First-principles data

[WC] Fe2B [I4/mcm]: density of electronic states g(E) within roughly 0.2 eV on either side of the Fermi level = 0.851 states/eV per atom, spin polarization ratio near the Fermi energy = -8.49 %, largest atomic spin magnetic moment = 1.667 Bohr magnetons; vs measured: ordered moment 1.9 μB (tetragonal CuAl2-type, for Fe)
[PBEsol] SrPtMnGe2 [I-4m2]: density of electronic states g(E) within roughly 0.2 eV on either side of the Fermi level = 0.547 states/eV per atom, spin polarization ratio near the Fermi energy = 15.31 %, largest atomic spin magnetic moment = 3.120 Bohr magnetons, M_orb for the most magnetic atomic species = 0.003 Bohr magnetons
[PBEsol] Ca2TiRh3 intermetallic [R-3m]: density of electronic states g(E) within roughly 0.2 eV on either side of the Fermi level = 0.808 states/eV per atom
[r²SCAN+rVV10] WSn2S3Te2Se [Cm]: density of electronic states g(E) within roughly 0.2 eV on either side of the Fermi level = 0.515 states/eV per atom
[r²SCAN+rVV10] GeBi2Se2Te2 [R-3m]: density of electronic states g(E) within roughly 0.2 eV on either side of the Fermi level = 0.397 states/eV per atom
[r2SCAN] VFeCoGa intermetallic [F-43m], -1.6% strain applied along the [001] axis (remark: doubtful): density of electronic states g(E) within roughly 0.2 eV on either side of the Fermi level = 0.586 states/eV per atom, average v_F = 1.989 10⁵ m/s, spin polarization ratio near the Fermi energy = 65.77 %, largest atomic spin magnetic moment = 1.082 Bohr magnetons, strain-induced change in total energy = 0.845 meV per atom, uniaxial stress (tension positive) = -1.173 GPa
[HISS] Ni3Ga intermetallic [I4/mmm], uniaxially strained by +1.5% along [110], zero transverse strain: density of electronic states g(E) within roughly 0.2 eV on either side of the Fermi level = 0.392 states/eV per atom, average v_F = 5.565 10⁵ m/s, strain-induced change in total energy = 2.152 meV per atom, uniaxial stress (tension positive) = 4.050 GPa
[PBEsol] Ti5Ag3 [P4/mmm]: density of electronic states g(E) within roughly 0.2 eV on either side of the Fermi level = 0.814 states/eV per atom, spin polarization ratio near the Fermi energy = -1.07 %, polycrystalline shear modulus in the Voigt-Reuss-Hill approximation = 45.17 GPa, Hill Young's modulus E_H = 120.5 GPa, elastic stiffness coefficient c11 = 186.7 GPa, elastic stiffness coefficient c12 = 55.58 GPa
[PBEsol] Ge5Si4C [Imm2], (001) in-plane biaxial strain of -3%: density of electronic states g(E) within roughly 0.2 eV on either side of the Fermi level = 0.129 states/eV per atom, strain-induced change in total energy = 18.39 meV per atom, mean biaxial stress (tension positive) = -5.261 GPa
[HSE06] ordered Cd0.75Zn0.25 [Fm-3m]: density of electronic states g(E) within roughly 0.2 eV on either side of the Fermi level = 0.306 states/eV per atom, average v_F = 17.72 10⁵ m/s
[vdW-DF2] Pd3Au2Ga2 intermetallic [C2/m], uniaxially strained by -3% along [001], zero transverse strain: density of electronic states g(E) within roughly 0.2 eV on either side of the Fermi level = 0.334 states/eV per atom
[PBEsol+SOC] Au2AgCu2Zn2 [C2/m]: density of electronic states g(E) within roughly 0.2 eV on either side of the Fermi level = 0.286 states/eV per atom
[BEEF-vdW] Rh4AuMg3 intermetallic [P4/mmm]: density of electronic states g(E) within roughly 0.2 eV on either side of the Fermi level = 1.080 states/eV per atom
[rMS-RPBEl] Y5LiIn4 intermetallic [P4/mmm], at 3 gigapascals: density of electronic states g(E) within roughly 0.2 eV on either side of the Fermi level = 0.657 states/eV per atom
[TASK] 3R-niobium(IV) sulfide [R3m], +1% strain applied along the [11-20] axis (remark: doubtful: the average over energy may be far from the value at the Fermi level itself, and can even change the other way): density of electronic states g(E) within roughly 0.2 eV on either side of the Fermi level = 0.900 states/eV per atom
[BEEF-vdW] Ti2Cu3Ni intermetallic [Cmmm]: density of electronic states g(E) within roughly 0.2 eV on either side of the Fermi level = 1.214 states/eV per atom